[DFT-LDA] zinc-blende NbN (F-43m): atomic volume = 12.9 Å^3/atom [experimental value: NbN (Fm-3m): volume 10.52 Å³/atom (diffraction)]
[SevenNet-0 (machine-learned potential)] gallium-I (remark: doubtful: it relaxed to a cell whose proportions differ from the given one's by over 8%): atomic volume = 20.3 Å^3/atom [experimental value: volume 19.47 Å³/atom (diffraction)]
[MACE-MPA-0 (machine-learned potential)] NaSrSn2O6 (Cmmm): ΔEf = -1.90 eV per atom
[DFT (PBEsol)] Cu3Ni3Sn2 (Pm), at a pressure of 5 GPa: near-Fermi-level density of states (DOS, window half-width ≈ 0.2 eV) = 0.464 states/eV per atom